DFT results

Within LDA, CuAu-I ordered In0.5Ga0.5As is found to have a volume of 24.6 Å³ per atom.
Within WC, L12 MgAg3 (Pm-3m) (ε_biax = -1.6% in the (001) plane) is found to have a volume of 17.1 Å³ per atom. Experiment gives unstrained MgAg3 (Pm-3m) a volume of 17.34 Å³/atom (diffraction).
Within GFN1-xTB (tight binding), 4H-germanium is found to have a volume of 24.4 Å³ per atom. As measured, Ge (Fd-3m) has a volume of 22.64 Å³/atom (298 K, diffraction).
Ba2InVO6 (Fm-3m) was studied in r2SCAN, where its volume equals 13.4 Å³ per atom.
rock-salt RbBr (Fm-3m) was studied in r2SCAN+D4, where its volume equals 41.1 Å³ per atom. In experiments on it, the volume is 40.65 Å³/atom (diffraction).
Within SevenNet-l3i5 (machine-learned potential), purple plague (gold dialuminide) (ε_biax = +2% in the (001) plane) is found to have a volume of 18.8 Å³ per atom. In the lab, unstrained AuAl2 (Fm-3m) shows a volume of 18.00 Å³/atom (diffraction).
Mg2Si (Fm-3m) (+3% uniaxial strain along [001]) was studied in PW91, where its volume equals 21.9 Å³ per atom. When unstrained Mg2Si (Fm-3m) is measured, the volume is 21.22 Å³/atom (diffraction).
CsCl-type ruthenium monoaluminide (ε_biax = +2.4% in the (001) plane) was studied in PBEsol, where its volume equals 13.5 Å³ per atom. Experimentally, unstrained RuAl (Pm-3m) has a volume of 13.39 Å³/atom (diffraction).
CaZn2Sb2 (P-3m1) (at 1.5 GPa) was studied in SevenNet-0 (machine-learned potential), where its volume equals 25.5 Å³ per atom. As measured, CaZn2Sb2 (P-3m1) at ambient pressure has a volume of 25.50 Å³/atom (diffraction).
ScAuGe (P6_3mc) was studied in PBE, where its volume equals 19.0 Å³ per atom. When it is measured, the volume is 18.34 Å³/atom (diffraction).
Within Stillinger-Weber (force field), zinc-blende CdTe (F-43m) is found to have a volume of 34.4 Å³ per atom. As measured, it has a volume of 34.01 Å³/atom (diffraction).
half-Heusler titanium nickel stannide was studied in PBEsol, where its volume equals 16.8 Å³ per atom. Experimentally, it has a volume of 17.47 Å³/atom (diffraction).